Computed values

GeMg₂P₄Si (I-4) was studied in PET-OMat-S (machine-learned potential), where its Hill shear modulus equals 32.71 GPa, its polycrystalline Young's modulus (Hill) equals 84.34 GPa, its C11 equals 106.7 GPa, its C12 equals 47.67 GPa, its C13 equals 54.49 GPa and its C33 equals 78.69 GPa. Within PET-OMat-S+D3(BJ) (machine-learned potential), As₂CsKMg₂ (P4mm) is found to have an incompressibility of 24 GPa. NaNO3 (Pmmn) was studied in HSE06+BSE, where its exciton binding energy (lowest direct state) equals 4.324 eV. Within DD-r2SCANH, K6Au2IBr3 (C2) is found to have a theoretical lowest direct bandgap of 5.269 eV. Bi₂GeSe₄ (R-3m) was studied in DFT-HSE06, where its theoretical E_gap equals 0.9 eV. Within WC, Ba2Ga3Si (Amm2) is found to have an electronic density of states near the Fermi level (within about 0.4 eV) of 0.578 states/eV per atom. Within PET-OMAD-S (machine-learned potential), layered hexagonal MgMoN₂ (at 12 GPa) is found to have a volume per atom of 9 Å³/atom. In the lab, MgMoN2 (P63/mmc) at ambient pressure shows a volume of 9.68 Å³/atom (298 K, diffraction). Within GFN1-xTB (tight binding), As₅In₆N (P31m) (+1% biaxial strain parallel to (10-10)) is found to have a volume per atom of 26 Å³/atom. Within DFT-HSE06, AlCuGa₂Ir₂Ti₃ (Amm2) is found to have a theoretical E_gap of 0.0 eV. Ca2ZrTiO6 (C2/m) was studied in DFT-PBEsol, where its E_form equals -3.3 eV per atom. PtSeTe (C2/m) (+0.75% [010]/[001] shear strain) was studied in vdW-DF3-opt1, where its electronic density of states near the Fermi level (within about 0.2 eV) equals 0.382 states/eV per atom. MnTe₄Ti (P-3m1) (at 1.5 GPa) was studied in rev-vdW-DF2, where its magnetization M equals 0.4 Bohr magnetons per atom.